Computed values

Compound; Space group; Case; Theory; Result; experiment
VCoCd2; P4/mmm; -; MACE-MPA-0 (machine-learned potential); ΔHf 0.4 eV/atom; -
monoclinic Sn₂Cu₅S₇; C2; ε_biax = +2.4% in the (100) plane; r²SCAN; volume 20 Å^3/atom; unstrained Sn2Cu5S7 (C2): volume 19.59 Å³/atom (293 K, diffraction)
orthorhombic ordered Ag₅AuIn₁.₅Ga₀.₅; Pmmm; -; r²SCAN; ΔHf 0.0 eV/atom; -
orthorhombic ordered Cd₀.₂₅Mg₀.₇₅O; Pmm2; -; mBJ; median optical excitation energy 11.04 eV; -